First-principles data

Mo6Na9O24Sc in R-3, rhombohedral by r2SCAN -> average volume per atom 15.4 A^3/atom [observed: volume 15.60 Å³/atom (295 K, diffraction)]
GeKNdS4 in P21, monoclinic by r2SCAN -> B0 24 GPa
K3Nb(O2)4 (potassium tetraperoxoniobate) in I-42m, tetragonal by r2SCAN -> calculated density 3.12 g/cm³, energy relative to competing phases 96 meV/atom, crystal binding energy relative to isolated atoms 4.18 eV atom⁻¹
boron oxide-I by r²SCAN+rVV10 -> single-particle level of the hole polaron measured from the VBM 2.17 eV, energy gain upon hole self-trapping 0.776 eV
CrB2 (chromium diboride) in R-3m, rhombohedral, (01-12) facet by r2SCAN -> work function 4.25 eV [observed: CrB2 (P6/mmm): work function 3.36 eV (thermionic constant term, thermionic emission)]
B2Nb2Os in P4/mnc, tetragonal by r2SCAN -> net magnetic moment μ 0.00 μ_B/atom
Ba4Cu2O7(110) slab in Cmmm, orthorhombic by r2SCAN -> ionization potential 2.58 eV
HfMg in P4/nmm, tetragonal by r2SCAN -> B0 65 GPa
Gd2O11Te4 in C2/c, monoclinic by HSE06 -> calculated Eg^dir 4.77 eV
ZrVSn in I4/mmm by r2SCAN -> B0 109 GPa
Se4V5 in I4/m, tetragonal, without spin polarization by r2SCAN -> calculated density 6.20 g/cm³, crystal binding energy relative to isolated atoms 4.45 eV atom⁻¹, electronic DOS g(EF) 0.452 per eV per atom
Cu2Se3SnTeZn in P1, triclinic, carriers: holes by HSE06 with spin-orbit coupling where it matters, at 300 K -> valence-band DOS effective mass md* from HSE06 0.49 mₑ
ilmenite magnesium metastannate by HSE06 -> calculated Eg^dir 4.77 eV
HIO4Zn in Cc, monoclinic by r²SCAN+rVV10 -> single-particle level of the hole polaron measured from the VBM 1.70 eV, energy gain upon hole self-trapping 0.619 eV
AsBa4Br5 in Immm, orthorhombic, neutral Br vacancy, bromine-rich environment by r²SCAN+rVV10 -> E_f 4.18 eV
Al3CTa3 in Fd-3m, cubic by r2SCAN -> G-modulus 124 GPa, Young's modulus (Y) 309 GPa
ZrNbN2 in P4/mmm by r2SCAN (remark: 100% if the elements aren't told apart) -> area fraction of the dominant facet family in the Wulff shape 68 %
KAlO2 (potassium aluminate) in I-42d, tetragonal by r²SCAN+rVV10 -> calculated density 2.87 g/cm³, energy relative to competing phases 6 meV/atom, crystal binding energy relative to isolated atoms 5.44 eV atom⁻¹
As2Si2Zr5 in Cmce, orthorhombic by r2SCAN -> calculated density 6.40 g/cm³, energy relative to competing phases -31 meV/atom, crystal binding energy relative to isolated atoms 5.97 eV atom⁻¹, electronic DOS g(EF) 0.31 per eV per atom
InSbSe in C2/m, monoclinic by r²SCAN+rVV10 -> formation energy from the elements -0.35 eV atom⁻¹
Ba6CeO8 in Fm-3m, cubic by G0W0 from r²SCAN -> calculated difference between the direct and fundamental G0W0 band gaps without excitonic effects 0.00 eV
Ge26SrTe27 in Fm-3m, cubic by HSEsol -> calculated bandgap energy 0.58 eV
ordered AgGa0.5Al0.5O2 in P-3m1, trigonal by HSE06 -> calculated bandgap energy 2.42 eV
Pt5SiZn(113) slab in P4/mmm, tetragonal by r2SCAN -> work function 5.19 eV
orthorhombic lead bromide by r²SCAN+rVV10 -> net magnetic moment μ 0.00 μ_B/atom
NpO12Sc6(0001) slab in R-3, rhombohedral by r2SCAN -> Ead of H2O on a metal(loid) cation -0.93 eV, Ead of NH3 on a metal(loid) cation -0.86 eV, cation-site adsorption energy of H2O relative to that of NH3 -0.07 eV
Li12Mo5O17 in P-1, triclinic by r2SCAN -> B0 107 GPa
AgGaSnSe4 in I-4 by HSE06 -> calculated Eg^dir 1.86 eV, calculated band gap with SOC 1.74 eV [observed: AgGaSnSe4 (tetragonal): band gap 1.7 eV]
BCuHg2Se4 in I-4, tetragonal, start: HSE06 by GW (G0W0 from HSE06) -> calculated bandgap energy 0.66 eV
Au3BaMg2(010) slab in Cmcm, orthorhombic by r2SCAN -> surface energy σ 0.70 J/m2
Ir3Si4Ti2 in Cmce, orthorhombic by r2SCAN -> particle elongation (Gibbs–Wulff construction) 1.01, degree of flatness of the equilibrium particle shape 1.08, area fraction of the dominant facet family in the Wulff shape 29 %, average surface energy of the equilibrium crystal shape 1.822 J/m2, formation energy at a particle size of 5 nm -0.613 eV atom⁻¹, sphericity (Wulff construction) 0.95
3R-niobium diselenide by r²SCAN+rVV10 -> calculated density 6.17 g/cm³, energy relative to competing phases -47 meV/atom, crystal binding energy relative to isolated atoms 5.07 eV atom⁻¹, electronic DOS g(EF) 0.36 per eV per atom [observed: NbSe2 (4H): density 6.46 g/cm³]